Simulation summary

crystal, space group, case, method, remark, cell volume per atom [Å^3/atom], lab value
HfWC2, #166, +1.2% biaxial strain in the (11-20) plane, PBE, -, 11.5, -
MgZn4O5, #160, -, SevenNet-0 (machine-learned potential), -, 12.4, -
Hf2ZrTiO8, #111, -, PW91, -, 11.0, -
Sn2Pb3Ge5, I-4m2, -, PBEsol, -, 30.4, -
GaAlP2, #31, -3% biaxial strain in the (001) plane, GFN1-xTB (tight binding), -, 21.2, -
Sc2Ru3Cu3C2, #115, -, revPBE, -, 13.3, -
SnZnS2, #123, -, LDA, -, 17.7, -
SbGaAs2, #160, -, r2SCAN+rVV10, -, 28.8, -
RuPdZnPb, #99, +0.8% biaxial strain in the (001) plane, r2SCAN+rVV10, -, 16.2, -
NbFeSb, F-43m, -, PBE, -, 17.6, -
Li9Sn4, P63/mmc, +1.6% biaxial strain in the (0001) plane, PBE, -, 19.8, -
Co4Al3Fe, #229, -, r2SCAN, -, 11.3, -
VSi5C6, P-4m2, at 10 GPa, PET-OMat-S (machine-learned potential), -, 10.2, -
K2SbNbO6, #123, -, PBE, -, 13.0, -
RbCaInP2, #115, -, MACE-MPA-0 (machine-learned potential), -, 34.3, -
Y2Sc3Al2N7, R3m, -0.5% biaxial strain in the (0001) plane, PBEsol, -, 11.2, -
L12 Ni3Mn, #221, -, MS2, -, 11.0, volume 11.60 Å³/atom (diffraction)
SnGe2SiO8, #12, +1% uniaxial strain along [001], MACE-MPA-0 (machine-learned potential), -, 10.0, -
Co3Au3Al2, #69, -, MACE-MPA-0 (machine-learned potential), -, 14.3, -
TaWO4, #65, -, r2SCAN, -, 11.4, -
In8SeSTe6, #35, +1.5% uniaxial strain along [010], PET-OMat-S (machine-learned potential), -, 32.8, -
cesium tribromocuprate(II), #194, -, PBEsol, -, 28.7, CsCuBr3 (C2221): volume 30.98 Å³/atom (diffraction)
selenium disulphide, #5, +2% biaxial strain in the (010) plane, PET-MAD-S 1.6+D3(BJ) (machine-learned potential), doubtful: it relaxed to a cell whose proportions differ from the given one's by over 8%, 26.8, -
SrCaAsI, Pmm2, +0.5% biaxial strain in the (001) plane, PBEsol, -, 43.3, -